Calculated properties

Formula; Space group; experiment; Method; Result
Mg3SnTe4; P-3m1; -; DFT-r2SCAN; volume 28 Å³ per atom
LiEuCl3; Pnma; -; PBE0; band gap by PBE0 4.98 eV
In2O3; Pbcn; In2O3 (R-3c): volume = 12.61 Å³/atom (diffraction); r²SCAN+rVV10; volume 12 Å³ per atom
beta-Li3N; P63/mmc; Li3N (P6/mmm): density = 1.28 g/cm³; r²SCAN+rVV10; "density 1.73 g/cm³; energy above competing phases -246 meV/atom; cohesive energy 2.88 eV/atom"
CuMnTe2; Pca21; -; DFT-r2SCAN; energy of formation -0.3 eV per atom
Li9Cr3N8; Pmm2; -; DFT-r2SCAN; "density 2.82 g/cm³; energy above competing phases 51 meV/atom; cohesive energy 3.88 eV/atom"
La2Ni5B4; C2/m; -; DFT-PBE; net moment 0.0 μB per atom
TlSeO3F; P-1; -; r²SCAN+rVV10; bulk modulus 24 GPa